[HISS] MgNb₂O₆ [Amm2], lattice fixed to that of MgV₂O₆: calculated minimum direct band gap = 5.888 eV [observed: unstrained MgNb2O6 (Pbcn): optical gap 4.2 eV (single crystal, 15 K, optical absorption edge)]
[PBEsol] CrCuTe4 [P2/m]: lowest optical-branch frequency at the BZ center (negative for an imaginary mode) = 52.64 cm⁻¹
[PBEsol+DMFT] FeNi₂Te₄ [C2/m]: largest lasting magnetic moment of any d shell in the paramagnetic regime = 0.704 μB, highest instantaneous on-site magnetic moment of the d electrons = 1.815 μB, ratio of the quasiparticle effective mass to the band mass = 1.516
[PBEsol] Cr₃FeW₂ [Amm2], lattice fixed to that of W₂Cr₃Mo (remark: without LO-TO splitting): ω_max(Γ) = 278 cm⁻¹
[HSEsol+SOC] Ga₃InP₃Sb [P3m1], (112̄0)-plane biaxial strain: +0.8%: cell volume per atom = 23 Å3/atom
[GW (G0W0@HSE06)] B2AsSb [R3m], +3% uniaxial strain along [1-100], other dimensions held: calculated band gap = 1.2 eV
[PBEsol+D3(BJ)] chalcopyrite AgAlS₂, (001)-plane biaxial strain: -1.2%: energy relative to the unstrained structure = 1.152 meV per atom, ⟨σ_∥⟩ (tension positive) = -0.769 GPa
[GW (G0W0@r2SCAN)] InAl3P2Sb2 [Cm], -2% biaxial strain in the (001) plane: calculated minimum direct band gap = 1.801 eV
[PBEsol] Rb2MoCl4Br2 [I4/mmm]: net magnetic moment μ = 0.2 μB per atom
[LDA (VWN)] B19 NbPt, +1.6% strain applied along the [001] axis: DOS within ~0.2 eV of E_F = 0.875 states/eV per atom, mean Fermi velocity ⟨v_F⟩ = 3.951 10⁵ m/s
[PBEsol] IrCo2AlGa2 [I4mm]: formation energy per atom = -0.5 eV per atom
[r2SCAN] CSi₂Sn₃ [Imm2]: cell volume per atom = 24 Å3/atom
[MACE-MPA-0 (machine-learned potential)] LiPtScSn [F4̄3m], (001)-plane biaxial strain: +2%: energy relative to the unstrained structure = 4.495 meV per atom, ⟨σ_∥⟩ (tension positive) = 2.106 GPa
[PET-MAD-S 1.6 (machine-learned potential)] AlZr4InC2 [P-6m2]: c44 = 75.14 GPa, ν (Hill average) = 0.202, v_L (polycrystal) = 5.978 km/s, v_t (polycrystal) = 3.654 km/s, Debye characteristic temperature from elastic data = 459.1 K
[LDA+SOC] C₄HfMo₂Si [P3m1], lattice fixed to that of TiMo₂SiC₄: DOS within ~0.2 eV of E_F = 0.219 states/eV per atom
[SOGGA] AlB₂P₃ [P3m1], at p = 8 GPa: calculated band gap = 0.0 eV